DFT results

compound	symmetry	system	experiment	functional	remark	result
NbSiC$_{2}$	R3m, No. 160	(11$\bar{2}$0) face, thickness t = 4.8 Å	-	PBE	-	density of states within about 0.2 eV of the Fermi level 0.264 states/eV per atom
ThCr2Si2-type LaPd$_{2}$As$_{2}$	-	(1 0 0) face, thickness t = 8.5 Å	-	SevenNet-0 (machine-learned potential)	-	surface energy 0.61 J/m²
Sr2Cu3O4Br2	I4/mmm	N substituting for O, 12.5% N	-	PBEsol	-	spin polarisation near the Fermi level -6.71 %
Ta2WSi6	C222	-	-	PBE	-	formation energy -0.40 eV per atom
orthorhombic tungsten telluride	-	2D form, 1-layer-thick film	-	rev-vdW-DF2	-	density of states within about 0.2 eV of the Fermi level 0.166 states/eV per atom
In$_{2}$Ga$_{2}$Se$_{3}$Te	P3m1, No. 156	substitutional P on the Se site (site 3 of 3), 16.7% P doping	-	PBE+D3(BJ)	-	theoretical gap between filled and empty levels 0.000 eV
IrNiSi$_{2}$	-	(010)-cut slab, ~12 Å thick, indexed on the ordered crystal's axes, outermost Ir replaced by Pd	-	PBE	-	mean distance to the nearest neighbour 2.348 Å; height between the outermost atoms 10.78 Å; distance from a replaced site to the nearest atom of the rest of the film 2.394 Å
Al4GeO8	C2/m	(001) surface, 22.7 Å film	-	vdW-DF-cx	doubtful: it includes the strain energy of another functional's geometry	surface energy 2.11 J/m²
CoPd	Pmmn, No. 59	(1 0 0) face, thickness t = 7.9 Å	-	PBEsol	-	magnetic moment 1.13 μB per atom
IrCoSi2	-	(001) film, about 9 Å thick, with Pt for the outermost Ir	-	MS2	-	work function 4.85 eV
caustic soda (NaOH)	Pbcm, No. 57	neutral O vacancy, periodic cell with 24 atoms	-	HSE06@PBE	-	theoretical widest gap near the Fermi level 5.210 eV; theoretical gap between filled and empty levels 5.210 eV
YCu$_{2}$Er	Fm$\bar{3}$m, No. 225	-	-	r2SCAN	-	density of states within about 0.2 eV of the Fermi level 0.819 states/eV per atom; mean Fermi velocity 3.112 10⁵ m/s; spin polarisation near the Fermi level -34.47 %; largest spin moment on one atom 2.880 μB
LiAuI$_{4}$	P2$_{1}$/c, No. 14	2D form, 2 monolayers	-	r2SCAN+D3(BJ)	-	ionization energy 6.37 eV
HfVO$_{4}$	I$\bar{4}$m2, No. 119	-	-	AM05	-	magnetic moment 0.16 μB per atom
In$_{2}$GaAsSb$_{2}$	Imm2, No. 44	(0 1 0) face, thickness t = 20.2 Å	-	PBEsol	doubtful: the k-points may have missed a band edge, or a crossing of bands	electron affinity 4.51 eV
LiMgN	Pnma	(001) surface, 7.5 Å film	-	PBEsol	-	electron affinity 2.65 eV
ZrTe	P-6m2	(11-20) surface, 3.8 Å film	-	PBE	-	surface energy 0.94 J/m²
HfAl3	C2/m	-	-	PBEsol	-	density of states within about 0.4 eV of the Fermi level 0.273 states/eV per atom
HfSnTe3S	Pm	-	-	r2SCAN+D3(BJ)	-	density of states within about 0.4 eV of the Fermi level 0.242 states/eV per atom; energy of mixing from HfSnS4 and HfSnTe4 in the P2/m structure -21.24 meV/atom
Ga$_{2}$Al$_{2}$As$_{3}$Sb	Pmm2, No. 25	-	-	PBEsol	-	hole mass (harmonic mean over directions) 0.313 m_e
Li$_{18}$Si$_{3}$Ge$_{5}$	P3m1, No. 156	-	-	PET-OMat-S (machine-learned potential)	-	formation energy -0.31 eV per atom
LiInAg6O4	R-3m	-	-	MACE-MPA-0 (machine-learned potential)	-	formation energy -0.41 eV per atom
MgCd2ZnO4	Pm	neutral Cd vacancy (site 2 of 2), 32-atom cell	-	r2SCAN	-	net spin moment of the cell 1.999 μB; largest spin moment on one atom 0.286 μB
GaAlN$_{2}$	R3m, No. 160	(11$\bar{2}$0) face, thickness t = 4.7 Å	-	WC	-	theoretical smallest direct gap 1.379 eV
TiGeO$_{4}$	Pmn2$_{1}$, No. 31	(1 0 0) face, thickness t = 4.4 Å	-	PBEsol	-	ionization energy 6.63 eV
face-centered cubic palladium	-	-	plasma energy 5.46 eV (Drude fit by eye to infrared optical constants)	r2SCAN	-	Drude plasma energy (mean over directions) 7.109 eV; resistivity times mean free path, ρλ (mean over directions) 4.574 10⁻¹⁶ Ω m²
zinc silicon nitride (ZnSiN$_{2}$)	R3m, No. 160	neutral N vacancy (next to 3 Si and 1 Zn), 28-atom supercell, -1.2% in-plane biaxial strain, (0001)-oriented in the ordered crystal's frame	-	PBE	-	net spin moment of the cell 1 μB; largest spin moment on one atom 0.244 μB
Co2CeSi2	I4/mmm, no. 139	Ba at the Ce position, 1 in 5	-	PBEsol	doubtful: the average over energy may be far from the value at the Fermi level itself, and can even change the other way	density of states within about 0.4 eV of the Fermi level 1.315 states/eV per atom
Pd$_{3}$PtSe$_{8}$	R$\bar{3}$, No. 148	-	-	r2SCAN	-	density of states within about 0.4 eV of the Fermi level 0.560 states/eV per atom
ScGe$_{2}$SbTe$_{5}$	P3m1, No. 156	neutral Ge-on-Sb antisite, 36-atom supercell, referenced to the pure elements	-	rVV10	-	formation energy -0.06 eV
Ag2CuSb	Pmn21	-	-	r2SCAN	-	density of states within about 0.2 eV of the Fermi level 0.204 states/eV per atom
Co2FeSi	Fm-3m	In substituting for Si, 1 in 8	-	PBE	-	lattice constant a 5.669 Å; mean distance from the doped site to its 8 nearest neighbours 2.566 Å; change in volume per atom 2.628 %